{"compound": "Hg3 O4 S3", "space_group": "R3m, rhombohedral", "method": "HSE06", "calculated minimum vertical gap between the valence and conduction bands [eV]": 3.90}
{"compound": "Ta1 Te6 Zr1", "space_group": "P-1, triclinic", "method": "r²SCAN", "total magnetic moment per atom [μ_B/atom]": 0.0}
{"compound": "Au3 Nb1 Te4", "space_group": "P63/mmc, hexagonal", "method": "r²SCAN", "calculated band-gap energy [eV]": 0.0}
{"compound": "PdRhO2 delafossite", "method": "r²SCAN+rVV10, from the optical spectrum", "plasma frequency ωp of the free electrons [eV]": 3.44}
{"compound": "Au1 K1 Te1", "space_group": "Pmma, orthorhombic", "method": "r²SCAN, of the electrons alone, at long wavelengths", "Δn": 0.885}
{"compound": "3R-CaSi2", "space_group": "R-3m, rhombohedral", "method": "r²SCAN+rVV10, from the optical spectrum", "plasma frequency ωp of the free electrons [eV]": 2.15}
{"compound": "B1 F7 Pb1 Sn1", "space_group": "P1, triclinic", "system": "window: 120 400", "method": "r²SCAN", "frequency of the most intense Raman mode in the 120–400 cm⁻¹ range [cm⁻¹]": 278, "Raman scattering efficiency of the strongest peak in the 120–400 cm⁻¹ range [10⁻⁹ per cm and steradian]": 10.9, "total Raman scattering efficiency in the 120–400 cm⁻¹ range (excluding LO modes) [10⁻⁹ per cm and steradian]": 66.1, "area of the most intense Raman band in the 120–400 cm⁻¹ range as a percentage of the full-spectrum area [%]": 8, "maximum zone-center phonon frequency without the nonanalytic correction [cm⁻¹]": 1113}
{"compound": "Au1 Lu1 Pd2", "space_group": "I-4m2, tetragonal", "method": "r²SCAN", "enthalpy of formation [eV per atom]": -0.9}
{"compound": "LiC5O4N2H3·H2O", "space_group": "P1, triclinic", "method": "at 0 K, r²SCAN+rVV10", "largest linear electro-optic coefficient at constant strain [pm/V]": 1.68, "largest n³r at constant strain [pm/V]": 7.9, "clamped (n³r/ε)_max with ε along the field [pm/V]": 1.81}
{"compound": "F1 H2 N1 Zn1", "space_group": "P212121, orthorhombic", "method": "r²SCAN+rVV10", "total magnetic moment per atom [μ_B/atom]": 0.0}
{"compound": "Pt1 Tl2", "space_group": "I4/mcm, tetragonal", "observed": "superconducting temperature 1.58 K (C16)", "method": "anisotropic Eliashberg theory in PBEsol", "superconducting critical temperature Tc (anisotropic Migdal–Eliashberg) [K]": 1.2}
{"compound": "Pt1 Y2", "space_group": "Pnma, orthorhombic", "method": "r²SCAN, from the optical spectrum", "plasma frequency ωp of the free electrons [eV]": 2.51}
{"compound": "α-SbBr3", "observed": "density 4.36 g/cm³ (alpha, calculated from X-ray cell)", "method": "r²SCAN+D3", "ρ_calc [g/cm3]": 4.38, "energy above the lowest-energy combination of other phases [meV atom⁻¹]": -256}
{"compound": "BiBrF2", "space_group": "Aem2", "method": "r²SCAN+rVV10", "volume [Å3/atom]": 21}
{"compound": "rock-salt VC", "space_group": "Fm-3m", "observed": "volume 9.14 Å³/atom (diffraction)", "method": "r²SCAN", "volume [Å3/atom]": 9}
{"compound": "Ge1 Hg3", "space_group": "R-3m, rhombohedral", "method": "PBE", "volume [Å3/atom]": 34}